Bi3SbGe2O10 (P1, no. 1)
functional: r²SCAN
average electron effective mass: 0.55 m₀

BaAgBi (P63/mmc, no. 194)
functional: PBEsol
remark: without LO-TO splitting
highest optical phonon frequency at Γ: 129 1/cm

YVOSe2 (C2/m, no. 12)
functional: MACE-MPA-0 (machine-learned potential)
remark: without LO-TO splitting
highest optical phonon frequency at Γ: 423 1/cm

NdCu2Ge2 (I4/mmm, no. 139)
functional: HSE06
mean density of states in a window of roughly ±0.2 eV centred on EF: 0.185 states/eV per atom
spin polarization near the Fermi level: -2.83 %
max. atomic spin moment ms: 3.043 μB

ZrHf3N4 (I4/mmm)
functional: HSE06
remark: doubtful: it includes the strain energy of another functional's geometry
enthalpy of formation: -1.8 eV/atom

ZnHfN2 (I-42d, no. 122)
functional: PET-OMat-S (machine-learned potential)
softest optical mode frequency at q = 0 (negative if unstable): 128.7 1/cm

RbBiSeTe (R3m, no. 160)
functional: PBEsol
single-crystal elastic constant C33: 49.36 GPa
single-crystal elastic constant C44: 19.96 GPa
Voigt-Reuss-Hill Poisson ratio ν_VRH: 0.267
longitudinal acoustic velocity (polycrystalline average): 2.973 km s⁻¹
transverse acoustic velocity vT in polycrystalline form: 1.676 km s⁻¹
θD from elastic constants: 170.6 K

InTe (R-3m, no. 166), -1.6% isotropic strain within the (0001) plane
functional: TASK
theoretical band gap: 1.2 eV
measured: unstrained InTe (I4/mcm): band gap = 0.22 eV (polycrystal, optical absorption)